Crystal; Space group; System; Functional; Remark; Result; measured
rhombohedral intermetallic Au2Pb5; R-3m, rhombohedral; 1.5 GPa; HSE06; -; calculated band gap Eg 0.00 eV; -
TiAlS3; Pnma; -; SevenNet-0 (machine-learned potential); -; formation enthalpy -1.06 eV atom⁻¹; -
trigonal FGaS; P3m1, trigonal; 0.5 GPa; LDA; -; volume 17.9 A^3/atom; -
InGaB4As6; Cm; -; r²SCAN; -; calculated smallest direct gap 0.777 eV; -
rhombohedral Hg2Mg5S4Se3; R3m, rhombohedral; -; HSEsol; -; calculated band gap Eg 1.08 eV; -
tetragonal intermetallic WTa5Al2; P-4m2, tetragonal; -; r²SCAN; -; "ρ 13.96 g/cm^3; nearest-neighbor distance averaged over all atoms 2.639 Å; a-axis lattice constant 5.138 Å; c lattice constant 5.149 Å; ⟨dNN⟩ (Ta site, 14-fold coordination) 2.989 Å"; -
tetragonal intermetallic ZrIr2Co; P4/mmm, tetragonal; biaxial ε∥ = -3.6%, (100) plane; HSE06; -; "density of states within about 0.2 eV of the Fermi energy 0.472 states/eV per atom; average vF 5.876 10⁵ m/s; energy difference ΔE with respect to the unstrained lattice 58.82 meV atom⁻¹; avg. in-plane stress (+ = tension) -19.35 GPa"; -
monoclinic intermetallic FeCoPt4; P21/m, monoclinic; -; BEEF-vdW; -; magnetic moment 1.03 μB/atom; -
monoclinic C6HBr2N3O6; C2, monoclinic; 4.5 GPa; rVV10; -; calculated band gap Eg 1.93 eV; -
hexagonal S4Se2WZr2; P-6m2, hexagonal; -; r²SCAN+D3(BJ); -; volume 22.3 A^3/atom; -
GdCdAsO; P4/nmm; -2.4% biaxial strain in the (001) plane; r²SCAN; -; magnetic moment 1.75 μB/atom; -
GaAl2BAs4; Imm2; -; PBEsol; -; formation enthalpy 0.14 eV atom⁻¹; -
rhombohedral AgCN (silver cyanide); R3m, rhombohedral; biaxial ε∥ = +0.5%, (11-20) plane; PET-OMAD-S+D3(BJ) (machine-learned potential); doubtful: it relaxed to a cell whose proportions differ from the given one's by over 8%; "energy difference ΔE with respect to the unstrained lattice 0.723 meV atom⁻¹; avg. in-plane stress (+ = tension) 1.342 GPa"; -
orthorhombic PbSSe3Zn3; Pmm2, orthorhombic; -; PBEsol; -; volume 24.7 A^3/atom; -
cubic GeH4 (germanium tetrahydride); I-43m, cubic; -; r²SCAN+D3(BJ); -; median energy of optical excitations 8.544 eV; -
triclinic intermetallic TaNbPt14; P-1, triclinic; -; HSE06; -; volume 15.3 A^3/atom; -
PdAuAg2Sn6; P2; -0.8% uniaxial strain along [100]; r²SCAN; -; "density of states within about 0.2 eV of the Fermi energy 0.373 states/eV per atom; energy difference ΔE with respect to the unstrained lattice 0.233 meV atom⁻¹; uniaxial normal stress (compression negative) -0.300 GPa"; -
rhombohedral Al5AsIn2Sb6; R3m, rhombohedral; biaxial ε∥ = -1.5%, (0001) plane; HSE06; -; volume 29.3 A^3/atom; -
monoclinic C2H6Zn; P21/c, monoclinic; 2 GPa; HSE06+D3(BJ); doubtful; hole eff. mass (directional harmonic avg.) 1.802 m_e; -
C6H7N3OS; P21/c; at 4 GPa; r²SCAN+D3(BJ); -; volume 8.6 A^3/atom; C6H7N3OS (P21/c) at ambient pressure: volume = 10.88 Å³/atom (293 K, diffraction)
monoclinic intermetallic Cu2In; C2/m, monoclinic; -; r²SCAN; -; volume 15.0 A^3/atom; -
Mg2PtPd3; Cmmm; +2.25% biaxial strain in the (001) plane; r²SCAN; -; "density of states within about 0.2 eV of the Fermi energy 0.383 states/eV per atom; energy difference ΔE with respect to the unstrained lattice 4.116 meV atom⁻¹; avg. in-plane stress (+ = tension) 1.936 GPa"; -
orthorhombic CN2O3Ti12; Cmm2, orthorhombic; 2.5 GPa; r²SCAN; -; density of states within about 0.4 eV of the Fermi energy 0.508 states/eV per atom; -
triclinic As3P5Zn4; P1, triclinic; -; PET-OMat-S+D3(BJ) (machine-learned potential); -; lowest zone-centre optic mode frequency (negative when imaginary) 70.29 cm^-1; -
YCu; Cmcm; -; MACE-MPA-0 (machine-learned potential); -; volume 21.9 A^3/atom; -
trigonal MgBeZn2Te4 (magnesium beryllium zinc telluride); P3m1, trigonal; -; PBEsol; -; bulk modulus K 48 GPa; -
monoclinic MgZnO2 (magnesium zinc oxide); C2/m, monoclinic; biaxial ε∥ = +1.5%, (001) plane; r²SCAN; -; "maximum first-shell Zn–neighbour separation r_max 2.173 Å; perpendicular strain ε⊥ along the (001) normal -0.898 %"; -
Sc4P2SbAsO16; Immm; -; HSE06; -; calculated band gap Eg 2.75 eV; -
tetragonal intermetallic Pt2CoRu5Al8; I4/mmm, tetragonal; -; SCAN; -; density of states within about 0.4 eV of the Fermi energy 0.440 states/eV per atom; -
monoclinic intermetallic Hf4Zn2Cd5; P2/m, monoclinic; -; PBEsol; -; density of states within about 0.4 eV of the Fermi energy 0.733 states/eV per atom; -
hexagonal BaAl2O4 (barium monoaluminate); P6322, hexagonal; -; WC; -; calculated band gap Eg 3.98 eV; BaAl2O4 (P63): band gap = 5.8 eV (approximate)
rhombohedral Bi2Ge3Se6; R3m, rhombohedral; 1 GPa; rev-vdW-DF2; -; density of states within about 0.4 eV of the Fermi energy 0.215 states/eV per atom; -